Simulation summary

formula, space group, expt., theory, atomic volume [Å^3/atom]
CuHg₂Be₂GaTe₆, C2, -, r2SCAN+rVV10, 27.4
ordered Ga₀.₅Al₁.₅Te₃, P1, -, r2SCAN+rVV10, 31.6
IrOsSbTeSeS, Pca2₁, -, r2SCAN+rVV10, 19.2
Ti₁₆Ge₈O₄₇Te, P1, -, hybrid DFT (HSE06), 19.8
W₃TeSe₅, Cm, -, r2SCAN+rVV10, 21.7
Y₄Si₃, I4̄3d, -, r2SCAN+rVV10, 24.1
Cs₂RbYH₆, Fm3̄m, -, DFT (r2SCAN), 23.7
K2SrO2, Pbcn, -, hybrid DFT (HSE06), 22.0
La₂Te₂O₇, Fd3̄m, -, r2SCAN+rVV10, 15.1
RuIr₂, P3̄m1, -, DFT (r2SCAN), 14.0
AcCdAsSe, I-4m2, -, r2SCAN+rVV10, 28.5
BaHg₆In₁₄Se₁₄, P6̄, -, r2SCAN+rVV10, 30.1
SrNbO₃F, Pna2₁, -, DFT (r2SCAN), 13.9
GeSe, Cmcm, GeSe (Pnma): volume = 22.57 Å³/atom (diffraction), r2SCAN+D4, 26.5
HgC12F23, P-1, -, rev-vdW-DF2, 14.7
TaNiSb₂, Pnma, -, DFT (r2SCAN), 18.8